Within MACE-MPA-0 (machine-learned potential), LiNi₃Cu₃Ga intermetallic (space group Amm2) is found to have a heat of formation of -0.12 eV per atom. the sodium manganese palladium oxide Na₂Mn₃PdO₆ (space group P1̄) was studied in PBE+U, where its magnetic moment per atom equals 0.75 Bohr magnetons per atom. A two-dimensional (2D) nanosheet of moly disulfide (MoS₂) (biaxial in-plane strain ε = +2.4%) was studied in Stillinger-Weber (force field), where its energy relative to the unstrained structure equals 12.48 meV atom⁻¹ and its average in-plane stress (tensile positive) equals 2.789 N/m. NaSbTe₂ (space group R3̄m) (+2.4% uniaxial deformation along [0001]) was studied in CHGNet 0.3.0 (machine-learned potential) (remark: without LO-TO splitting), where its ω_max(Γ) equals 100 1/cm. SnSiO₄ (space group I4₁md) was studied in PBEsol, where its stiffness matrix element C33 equals 569.9 GPa, its isotropic Poisson ratio (VRH) equals 0.307, its vL (polycrystal) equals 7.685 km s⁻¹, its transverse elastic wave velocity in the polycrystal equals 4.055 km s⁻¹ and its Debye characteristic temperature from elastic data equals 625.6 K. Within MACE-MPA-0 (machine-learned potential), Sn₃C₂Ge (space group Cm) is found to have a Debye characteristic temperature from elastic data of 266.7 K. Within PBEsol, FePt2Ni9 (space group P4/mmm) (+3% biaxial strain in the (110) plane) is found to have a magnetic moment per atom of 0.76 Bohr magnetons per atom. the barium manganese antimonide BaMnSb₂ (space group I4/mmm) ((001)-plane biaxial strain: +1%) was studied in MACE-MPA-0 (machine-learned potential), where its mean atomic volume equals 31.1 Å3/atom. In experiments on unstrained BaMnSb2 (I4/mmm), the volume is 31.22 Å³/atom (diffraction).